Simulation summary

crystal & symmetry & case & theory & remark & result & experimental value \\
\hline
MgAlCH & P4/mmm & - & PBEsol & without LO-TO splitting & ω$_{max}$(Γ) 899 cm^-1 & - \\
AlW$_{2}$ & P4$_{2}$/mnm & - & PBE & - & average DOS within approximately ±0.4 eV of the Fermi level 0.529 states/eV per atom & - \\
tin difluoride & P4$_{1}$2$_{1}$2 & - & PET-OMat-S (machine-learned potential) & - & average volume per atom 19 Å3/atom & SnF2 (P212121): volume = 18.11 Å³/atom (diffraction) \\
MgZnO2 & R3m & +2.4% uniaxial strain along [11-20] & GLLB-SC & - & calculated minimum vertical band gap 3.677 eV & MgZnO2 (alloy, P63mc): band gap = 4.5 eV (film) \\
CsPt$_{2}$Se$_{3}$ & R$\bar{3}$m & - & HSE06@PBE & - & calculated bandgap 1.7 eV & - \\
InAlO3 & C2/m & at 4 GPa & HSE06@PBE & - & calculated minimum vertical band gap 4.322 eV & - \\
SrAl2Si2 & P-3m1 & at 3 GPa & LAK & - & average DOS within approximately ±0.2 eV of the Fermi level 0.047 states/eV per atom & - \\
Mo$_{2}$S$_{4}$Se$_{2}$W & Cm & +1.5% uniaxial deformation along [010] & PBE+D3(BJ) & - & cell length a 12.37 Å; unit-cell parameter b 3.246 Å; length of lattice vector c 9.609 Å; mass density 6.691 g cm⁻³; average nearest-neighbor distance ⟨d$_{NN}$⟩ 2.424 Å; minimum first-shell coordination distance d$_{min}$ of Mo 2.389 Å & - \\
CdPbSe$_{2}$ & P3m1 & - & r²SCAN & - & cell length a 4.359 Å; length of lattice vector c 8.200 Å; mass density 5.878 g cm⁻³; average nearest-neighbor distance ⟨d$_{NN}$⟩ 2.728 Å & - \\
tetragonal lead(II) titanate & P4mm & +0.8% uniaxial deformation along [001] & PBE & - & average volume per atom 14 Å3/atom & unstrained PbTiO3 (P4mm): volume = 12.63 Å³/atom (diffraction) \\
CsKMgSe2 & P-4m2 & on the lattice of CsKMgTe2 & LDA & - & m$_{e}$* 0.28 m_0 & - \\
S$_{5}$SeTi$_{6}$ & P$\bar{6}$m2 & under biaxial strain of +0.75% in the (0001) plane & PET-OMat-S (machine-learned potential) & - & average volume per atom 15 Å3/atom & - \\